Formula; Space group; System; Method; Calculated E_gap [eV]; experimental value
PdSeO₄ (palladium selenate); C2/c, #15; uniaxial strain ∥ [100]: +3.6%; HSE06; 3.33; -
MgTiN2; R-3m; +3% biaxial strain in the (0001) plane, other dimensions held; revM06; 3.20; -
GeBi₂Te₄; R-3m, #166; -; HSE06; 1.02; band gap = 0.18 eV
Nb2PtNi; Cmmm; -; PBEsol+DMFT; 0.00; -
MgZn₂SSe₂; Cmc2₁, #36; -; WC; 1.81; -
TiZn; P4/mmm; -; HSE06; 0.00; -
LiN3; C2/m; -; mBEEF; 4.15; -
rhombohedral potassium niobium oxide; R3m, #160; uniaxial strain ∥ [1-100]: +1.5%; HSE06; 3.38; -
magnesium hafnium fluoride (MgHfF₆); Fm-3m, #225; -; PBEsol; 7.56; -
GaNbO₄ (gallium niobate); I-4m2, #119; lattice parameters set to AlNbO₄ values; TASK; 2.58; -
Ag₄Ge₂S₂Te₃Se; P1, #1; -; AM05; 0.00; -
Li₃Sb (lithium antimonide); Fm-3m, #225; -; HSE06; 1.21; band gap = 1.25 eV (β)
Cd₃ZnTe₃S; Pmm2, #25; uniaxial strain ∥ [001]: -1%; DD-RSH-CAM+SOC; 1.42; -
AgAlSe₂ (silver aluminium selenide); P-4m2, #115; -; r2SCAN0; 2.84; AgAlSe2 (I-42d): band gap = 2.55 eV
Hg₄ZnS₃Se₂; R3m, #160; -; HSEsol; 0.25; -
CaGeF₆; Fm-3m, #225; at 4 GPa; HSE06; 9.13; -
CdSc3N; Pm-3m; -; HSE06; 0.00; -
tetragonal scheelite BVO; -; under biaxial strain of -2% in the (001) plane; GW (G0W0 from PBEsol); 3.58; -
BAl₄As₄Sb; I-4m2, #119; -; vdW-DF2; 0.32; -
indium aluminum arsenide (In₂AlAs₃); P3m1, #156; lattice parameters set to In₂AlP₃ values; r²SCAN; 1.30; -
Rb₂GeAs₂; Ibam, #72; -; DD-r2SCANH; 2.04; -
AgBi3O6; P2/m; on the lattice of CuBi3O6; HSE06; 1.61; -
NaH₂N; P-42₁m, #113; -1.5% biaxial strain in (001), no Poisson relaxation; PBEsol+D3(BJ); 2.92; -
Sr-Ca-Pt-Ga compound SrCaPt₂Ga; C2, #5; -; HSE06; 0.00; -
Hf2TiSnSe8; C2/m; -; HSE06+D3(BJ); 0.00; -
barium strontium gold arsenide (BaSrAuAs); F-43m, #216; -; M06-2X; 2.73; -
Sc-Pd-Ni compound ScPdNi₄; F-43m, #216; uniaxial strain ∥ [110]: +3%; HSE06; 0.00; -
Ga₇P₆Sb; R3m, #160; -; SOGGA11; 0.00; -
2H-aluminium phosphide; -; -; SOGGA11-X; 4.42; AlP (F-43m): band gap = 2.45 eV (300 K)
Ca2CuAuO4; P4/mmm; -; r²SCAN; 0.00; -
MgZn₂Cd₃Se₃Te₃; Cm, #8; -; HSE12; 1.44; -
barium copper oxide (BaCu₂O₂); I4₁/amd, #141; +2.25% [001]/[100] shear strain; DSH+SOC; 3.39; -